Q: What does LDA give for Zn2SeTe (space group R3m) (+2% uniaxial strain along [0001])?
A: The atomic volume is 24.8 Å^3/atom.

Q: What does PBE give for Fe₃CoB₂ (iron cobalt boride) (space group Fmm2, No. 42) (uniaxial strain ∥ [010]: +2.4%)?
A: The atomic volume is 9.0 Å^3/atom.

Task: estimate the PET-OMat-S (machine-learned potential) result for A15 V₃Ge (uniaxial strain ∥ [001]: +1.5%).
Answer: atomic volume 13.6 Å^3/atom
In the lab, unstrained V3Ge (Pm-3n) shows a volume of 13.55 Å³/atom (diffraction).

Task: estimate the PBE result for Sr2HfSnO6 (space group Fm-3m) (remark: doubtful).
Answer: atomic volume 14.1 Å^3/atom

Q: What does SevenNet-l3i5 (machine-learned potential) give for Ru2IrAg (space group C2/m)?
A: The atomic volume is 14.9 Å^3/atom.

Task: estimate the rVV10 result for TaHf₃Se₇Te (space group P3m1, No. 156) (uniaxial strain ∥ [0001]: +1.5%).
Answer: atomic volume 25.9 Å^3/atom

Task: estimate the r2SCAN+D3(BJ) result for In2Ge2O7 (space group Fd-3m).
Answer: atomic volume 10.5 Å^3/atom
Measurements on In2Ge2O7 (C2/m) find a volume of 12.73 Å³/atom (300 K, diffraction).

Task: estimate the RPBE result for Li₆SiWS₈ (space group P4̄2m, No. 111).
Answer: atomic volume 29.2 Å^3/atom

Task: estimate the PET-OMat-S (machine-learned potential) result for Bi₂FeAlO₆ (bismuth iron aluminum oxide) (space group R3, No. 146) ((0001) plane strained biaxially by -1%) (remark: not the ground state).
Answer: atomic volume 12.0 Å^3/atom

Task: estimate the EAM (force field) result for the Co-Pt-Ni compound CoPt₂Ni (space group Pmmm, No. 47).
Answer: atomic volume 12.8 Å^3/atom

Q: What does optB88-vdW give for TiMoAl6 (space group C2/m)?
A: The atomic volume is 15.5 Å^3/atom.

Task: estimate the PBE result for ordered Sn₀.₂Si₀.₈C (space group P3m1, No. 156) ((0001) plane strained biaxially by -1.2%).
Answer: atomic volume 11.4 Å^3/atom

Q: What does SevenNet-l3i5 (machine-learned potential) give for ordered In₁.₅Al₀.₅O₃ (space group R3, No. 146) ((0001) plane strained biaxially by -0.8%)?
A: The atomic volume is 11.9 Å^3/atom.

Task: estimate the PBEsol result for the Sc-Zr-Ta-V compound ScZrTaV (space group Pmm2, No. 25).
Answer: atomic volume 18.5 Å^3/atom

Task: estimate the PET-MAD-S 1.6+D3(BJ) (machine-learned potential) result for YPtBi (space group F-43m).
Answer: atomic volume 24.6 Å^3/atom

Q: What does PBE+D3(BJ) give for SbSBr (space group Pnma, No. 62) ((001) plane strained biaxially by +2.25%)?
A: The atomic volume is 26.7 Å^3/atom.
In experiments on unstrained SbSBr (Pnma), the volume is 26.18 Å³/atom (diffraction).

Q: What does PBEsol give for the Ce-La-Cu compound CeLaCu₄ (space group F4̄3m, No. 216)?
A: The atomic volume is 17.0 Å^3/atom.

Q: What does GFN1-xTB (tight binding) give for hcp Cu (space group P6₃/mmc, No. 194) ((0001) plane strained biaxially by -1%)?
A: The atomic volume is 13.8 Å^3/atom.
In the lab, unstrained Cu (Fm-3m) shows a volume of 11.50 Å³/atom (diffraction).

Q: What does PBE give for rock salt CdO (uniaxial strain ∥ [110]: -0.8%)?
A: The atomic volume is 13.6 Å^3/atom.
In experiments on unstrained CdO (Fm-3m), the volume is 12.94 Å³/atom (diffraction).

Task: estimate the r2SCAN result for the Au-Cu-In compound AuCu₄In₃ (space group P6̄m2, No. 187).
Answer: atomic volume 17.6 Å^3/atom

Task: estimate the rSCAN result for the Pt-Cd compound PtCd₂ (space group Fm3̄m, No. 225).
Answer: atomic volume 21.6 Å^3/atom

Q: What does PBE give for TaWC₂ (tantalum tungsten carbide) (space group P3m1, No. 156) (uniaxial strain ∥ [11̄00]: -1.2%)?
A: The atomic volume is 13.5 Å^3/atom.

Task: estimate the PBEsol result for ScAl3N4 (space group Pm-3m) (+2% uniaxial strain along [110]).
Answer: atomic volume 9.3 Å^3/atom

Task: estimate the SevenNet-0 (machine-learned potential) result for Zn₅LiO₃F₅ (space group R3m, No. 160).
Answer: atomic volume 12.0 Å^3/atom